Calculated properties

With vdW-DF-cx, we obtain for Au<sub>4</sub>Ti (I4/mmm, No. 139) (remark: doubtful: it relaxed to a cell whose proportions differ from the given one's by over 8%) a formation energy of -0.05 eV/atom.
Calculations on CaNi<sub>3</sub>Si<sub>6</sub>Sr<sub>2</sub> (C2/m, No. 12) with GGA-PBEsol yield an average DOS within approximately ±0.4 eV of the Fermi level of 0.367 states/eV per atom, a largest normal-mode wavenumber at the simulation cell's Brillouin-zone center of 364.0 cm-1 and an E<sub>mix</sub> (ref. SrNiSi<sub>2</sub> and CaNiSi<sub>2</sub>, both R-3m) of 4.305 meV per atom.
Calculations on CoFeLaP<sub>2</sub> (I-4m2, No. 119) with optB88-vdW+U yield a mean atomic volume of 16.0 A^3/atom.
With r2SCAN meta-GGA, we obtain for zinc-blende gallium antimonide (F-43m, No. 216) (remark: without LO-TO splitting) an ω<sub>max</sub>(Γ) of 223 cm-1. In experiments on GaSb (F-43m), the highest zone-centre phonon is 226 cm⁻¹ (by Raman scattering, on a bulk sample).
With GGA-PBEsol, we obtain for NbSc<sub>2</sub>Zn (P4/mmm, No. 123) a mean atomic volume of 18.8 A^3/atom.
Calculations on dicobalt silicide (Co<sub>2</sub>Si) (Fm-3m, No. 225) with r2SCAN-L yield a computed energy band gap of 0.00 eV. In experiments on Co2Si (Pnma), the band gap is 0 eV (metallic, no gap).
With PET-OMat-S (machine-learned potential), we obtain for AlGaZr<sub>6</sub> (P-6m2, No. 187) an incompressibility of 97 GPa.
With rVV10, we obtain for mercury(II) cyanamide (HgCN<sub>2</sub>) (P2<sub>1</sub>/c, No. 14) (+1.2% uniaxial strain along [001]) a mean atomic volume of 15.8 A^3/atom. Measurements on unstrained HgCN2 (P21/c) find a volume of 15.25 Å³/atom (diffraction).
Calculations on Ag<sub>2</sub>CdS<sub>3</sub>SiTe (Cm, No. 8) with DFT-LDA yield a harmonic mean of the directional hole effective masses of 0.777 mₑ.
With r2SCAN meta-GGA, we obtain for Pb<sub>5</sub>S<sub>4</sub>Se<sub>2</sub>Sn (P-3m1, No. 164) (+2.4% biaxial strain in the (11-20) plane) a lowest q = 0 optical phonon frequency ν<sub>opt</sub> (minus sign if imaginary) of -79.87 cm-1.
Calculations on TaRu3 (I4/mmm) with r2SCAN meta-GGA yield a room-temperature resistivity of 18.5 uOhm cm.
Calculations on CsLaS2 (R3m) with PET-MAD-S 1.6 (machine-learned potential) yield an average lattice thermal conductivity at 300 K of 2.695 W m-1 K-1, a κ<sub>L</sub> perpendicular to c at 300 K of 3.250 W m-1 K-1, a lattice thermal conductivity κ<sub>L</sub> along c at 300 K of 1.585 W m-1 K-1 and an orientation-averaged phonon thermal conductivity at 300 K for isotopically pure material of 2.699 W m-1 K-1.
With HSE06 hybrid DFT, we obtain for Ba<sub>6</sub>Bi<sub>2</sub>Br<sub>3</sub>Sb (C2/m, No. 12) (remark: doubtful: it includes the strain energy of another functional's geometry) an E<sub>mix</sub> (ref. Ba<sub>2</sub>SbBr and Ba<sub>2</sub>BiBr, both R-3m) of 0.210 meV per atom.
With DFT-LDA, we obtain for IrS<sub>2</sub>Te (C2/m, No. 12) an average DOS within approximately ±0.4 eV of the Fermi level of 0.303 states/eV per atom.
Calculations on AsAu<sub>4</sub>CuGa (P4/mmm, No. 123) with r2SCAN meta-GGA (remark: doubtful: the k-mesh, or the interpolation on it, may be too coarse) yield a unit cell dimension a of 4.197 angstrom and a c lattice constant of 6.988 angstrom.
With GGA-PBEsol, we obtain for B<sub>2</sub>Ir<sub>2</sub>LaN (I4/mmm, No. 139) a room-temperature resistivity of 16.8 uOhm cm.
With SevenNet-l3i5 (machine-learned potential), we obtain for Au<sub>2</sub>BaGa (R-3m, No. 166) an incompressibility of 52 GPa.
With PBEsol+DMFT, we obtain for TiMoSSe3 (P3m1) (+1.6% biaxial strain in the (0001) plane) a largest long-lived d-shell local moment in the paramagnetic state of 0.097 μ_B, a largest instantaneous d-shell moment m<sub>inst</sub> of 1.773 μ_B and an effective mass enhancement of 1.113.
Calculations on MgO<sub>3</sub>Zn<sub>2</sub> (I-4m2, No. 119) (at 15 GPa) with PBEsol on HSE06 bands with spin–orbit coupling yield a one-third of the trace of the electron mobility tensor at 300 K of 168.1 cm²/Vs, a μ<sub>e</sub>,ab (300 K) of 171.4 cm²/Vs and a 300 K electron mobility along the crystallographic c-axis of 161.4 cm²/Vs.
Calculations on Al<sub>3</sub>NiW<sub>2</sub> (R-3m, No. 166) (-4.5% uniaxial strain along [0001]) with PBEsol+DMFT yield a largest long-lived d-shell local moment in the paramagnetic state of 0.015 μ_B, a largest instantaneous d-shell moment m<sub>inst</sub> of 0.937 μ_B and an effective mass enhancement of 1.026.
With HSE06 hybrid DFT, we obtain for AuCu<sub>4</sub>Zr (F-43m, No. 216) (remark: without LO-TO splitting) an ω<sub>max</sub>(Γ) of 318 cm-1.
Calculations on TaNbIn (I4mm) with r2SCAN meta-GGA yield a room-temperature resistivity of 26.2 uOhm cm.
Calculations on C15 Co<sub>2</sub>Yb (+1% biaxial strain in the (001) plane) with r2SCAN meta-GGA yield a lowest q = 0 optical phonon frequency ν<sub>opt</sub> (minus sign if imaginary) of 116.2 cm-1.
Calculations on ZrGeSb (P4/nmm) with HSE06 hybrid DFT yield an average DOS within approximately ±0.4 eV of the Fermi level of 0.275 states/eV per atom and a largest normal-mode wavenumber at the simulation cell's Brillouin-zone center of 217.4 cm-1.
With HSE06 hybrid DFT, we obtain for Si<sub>4</sub>VW (P4/nmm, No. 129) a mean atomic volume of 12.9 A^3/atom.
With r2SCAN+rVV10, we obtain for Mn<sub>3</sub>NPt antiperovskite (remark: not the ground state) a mean atomic volume of 12.4 A^3/atom. Measurements on Mn3NPt (Pm-3m) find a volume of 12.53 Å³/atom (diffraction).
With r2SCAN meta-GGA, we obtain for CuMg<sub>2</sub>Sc<sub>2</sub> (I4/mmm, No. 139) (-0.5% uniaxial strain along [100]) (remark: without LO-TO splitting) an ω<sub>max</sub>(Γ) of 265 cm-1.
Calculations on S<sub>5</sub>TeZn<sub>6</sub> (Cm, No. 8) (-1% uniaxial strain along [010]) with GGA-PBEsol yield a computed energy band gap of 0.72 eV.
With GGA-PBEsol, we obtain for V2GeN (P63/mmc) an average DOS within approximately ±0.2 eV of the Fermi level of 0.863 states/eV per atom, a G<sub>H</sub> of 95.41 GPa, a Hill-averaged Young's modulus of 248.4 GPa, an elastic modulus C<sub>11</sub> of 303.8 GPa, an elastic modulus C<sub>12</sub> of 157.4 GPa and an elastic modulus C<sub>13</sub> of 159.1 GPa.
Calculations on kesterite-type Cu<sub>2</sub>GeTe<sub>4</sub>Zn (-1% biaxial strain in the (001) plane) with r2SCAN meta-GGA yield a unit cell dimension a of 5.962 angstrom, a c lattice constant of 12.12 angstrom, a density of 5.976 g/cm^3, an avg. NN distance r<sub>NN</sub> of 2.572 angstrom, a minimum distance from Te to its nearest neighbors of 2.548 angstrom and a d<sub>max</sub> from Te to its first coordination shell of 2.639 angstrom. In the lab, unstrained Cu2GeTe4Zn (stannite, I-42m) shows a density of 6.067 g/cm³ (300 K, X-ray).
With GGA-PBEsol, we obtain for monoclinic BaBiO3 (C2/m) (+2% biaxial strain in the (001) plane) a lowest q = 0 optical phonon frequency ν<sub>opt</sub> (minus sign if imaginary) of 25.12 cm-1.
With r2SCAN meta-GGA, we obtain for Cu<sub>2</sub>In<sub>2</sub>PdPtZr<sub>2</sub> (P-4m2, No. 115) a density of 10.16 g/cm^3, an avg. NN distance r<sub>NN</sub> of 2.799 angstrom, a unit cell dimension a of 4.584 angstrom, a c lattice constant of 6.543 angstrom and an average of the 8 shortest interatomic distances from the Pt site of 2.819 angstrom.